Calculated properties

At the HSE06@PBE level, HgZnGa4S8 (space group C2) (at 1.5 GPa) shows a calculated smallest direct gap of 2.675 eV.
According to DFT-HSE06, HfZrTi2O8 (space group C222) (+2% biaxial strain in the (100) plane) has a calculated smallest direct gap of 3.765 eV.
According to PBEsol0, NaNbS3 (space group R3c) has a calculated smallest direct gap of 2.027 eV.
At the DFT-PBE level, RbCa4AsO3 (space group P-6m2) (+0.8% uniaxial strain along [0001]) shows a calculated smallest direct gap of 1.736 eV.
At the TPSS level, KLaTi2O6 (space group P4/mmm) (+2.4% shear strain between [100] and [001]) shows a calculated smallest direct gap of 2.117 eV.
At the PBE0@PBE level, Sr2LaNbO6 (space group Pmm2) (+3% biaxial strain in the (001) plane, other dimensions held) shows a calculated smallest direct gap of 4.956 eV.
At the r2SCAN+rVV10 level, lead scandium tantalate (Pb2ScTaO6) (space group Pmm2) shows a calculated smallest direct gap of 3.136 eV.
At the DFT-PBEsol level, RbBiS2 (space group R-3m) shows a calculated smallest direct gap of 1.649 eV.
At the HSE06@PBE level, InGa4AlP6 (space group R3) (-2% biaxial strain in the (0001) plane) shows a calculated smallest direct gap of 2.382 eV.
At the DFT-HSE06 level, NaBiHf2O6 (space group P4mm) shows a calculated smallest direct gap of 4.139 eV.
At the mBJ level, AlBN2 (space group P3m1) (at 8 GPa) shows a calculated smallest direct gap of 6.257 eV.
According to DFT-PBEsol, ZrSiC2 (space group P3m1) has a calculated smallest direct gap of 0.698 eV.
According to HSE06@PBE, tantala (Ta2O5) (space group C2/m) (-1.6% uniaxial strain along [010]) has a calculated smallest direct gap of 5.191 eV. Experiment gives unstrained Ta2O5 (Amm2) a band gap of 4.0 eV (powder, diffuse reflectance).
According to PW91, a freestanding sheet of SnBiSbTe4 has a calculated smallest direct gap of 0.886 eV.
According to DFT-PBEsol, ordered MgTe0.5Se0.5 (space group P-6m2) has a calculated smallest direct gap of 1.318 eV.
At the GW (G0W0 from PBE) level, 1T-HfS2 (space group P-3m1) (-3% biaxial strain in the (0001) plane) shows a calculated smallest direct gap of 2.448 eV.